Computed values

Ag2CoMnF7 in Imma
functional: PBE+U
formation energy: -2.10 eV per atom

K2NaAlF6 in Fm-3m, -0.75% biaxial strain in the (111) plane
functional: MACE-MPA-0+D3(BJ) (machine-learned potential)
energy relative to the unstrained cell: 0.442 meV/atom
mean in-plane stress, positive in tension: -0.711 GPa

alpha-nickel(II) sulfide in P63/mmc
functional: PW91
density of states within about 0.2 eV of the Fermi level: 0.622 states/eV per atom
mean Fermi velocity: 3.649 10⁵ m/s

LiCr3O8 in Pnnm
functional: PET-OMat-S (machine-learned potential)
remark: not the ground state
volume: 12.5 Å³ per atom

Pb2HfTiO6 in R3m
functional: DFT-LDA
mean electron effective mass: 1.14 electron masses

germanium selenide, isolated sheet, in-plane strain: +2%, biaxial
functional: PW91
remark: without LO-TO splitting
highest zone-center phonon frequency: 228 cm⁻¹

Ba2HfZrO6 in P4/mmm, (110) biaxial strain, ε = -0.8%
functional: PET-MAD-S 1.6 (machine-learned potential)
energy relative to the unstrained cell: 1.909 meV/atom
mean in-plane stress, positive in tension: -2.658 GPa

Ca5Mn17Sn8 in Amm2
functional: DFT (PBE)
net magnetic moment: 0.78 μB per atom

SnSi3 in Pmma, +1.5% strain applied along the [010] axis
functional: DFT (PBE)
longest distance from Si to its first shell of neighbours: 2.585 Å
mean transverse strain: -0.398 %

Bi2ScIn3Sb2Te12, isolated sheet, in-plane strain: +3%, biaxial
functional: RPBE
ionization potential: 5.19 eV

Ti2Pt2SiGe in P-4m2, (001) biaxial strain, ε = -1.6%
functional: DFT (PBE)
remark: doubtful
mean electron effective mass: 0.49 electron masses

GeSiO4 in Pmma
functional: rigid-ion Morse (force field)
volume: 18.9 Å³ per atom

Sr3Ti2SnO9 in P4/mmm
functional: DFT (PBEsol)
lattice constant a: 3.959 Å
lattice constant c: 11.84 Å
density: 5.560 g/cm³
mean distance to the nearest neighbour: 2.116 Å

PtIr3GeSi3 in Pm
functional: DFT (PBEsol)
formation energy: -0.67 eV per atom

lanthanum ferrite in Imma
functional: DFT (PBEsol)
density of states within about 0.2 eV of the Fermi level: 0.546 states/eV per atom
spin polarisation near the Fermi level: -64.42 %
largest spin moment on one atom: 2.551 μB
energy relative to the Pm-3m structure: -13.90 meV/atom
lab value: LaFeO3 (orthorhombic perovskite, Pnma): ordered moment 4.6 μB (for Fe)

NaLaTi2O6 in I-42m, -1.2% biaxial strain in the (001) plane
functional: DFT (PBEsol)
strain normal to the (001) plane: 0.875 %